DFT results

When CaGeO4 in P2_1/c is calculated with r²SCAN+rVV10, the calculated Eg is 3.9 eV.

Measurements on Ga1.5Al0.5O3 (alloy, monoclinic beta, C2/m) find a band gap of 5.15 eV (film, XPS energy loss onset). When ordered Ga1.5Al0.5O3 in P-1 is calculated with r2SCAN meta-GGA, the calculated Eg is 3.5 eV.

We ran HSE06 hybrid DFT on As6I2MgO18Sr3 in P3 and found that its calculated Eg is 3.7 eV.

We ran evGW0 on LiSi2O3N in Pc and found that its calculated Eg is 8.0 eV.

When K2LiSb3O9 in P-3 is calculated with an optimally tuned hybrid with spin-orbit coupling, the calculated Eg is 5.8 eV.

When HfSe in P-6m2 is calculated with r2SCAN meta-GGA, the calculated Eg is 0.0 eV.

We ran r2SCAN meta-GGA on Ba2CoCuN2 in P2/c and found that its calculated Eg is 0.1 eV.

When InN3Sc2 in I4mm is calculated with r2SCAN meta-GGA, the calculated Eg is 0.0 eV.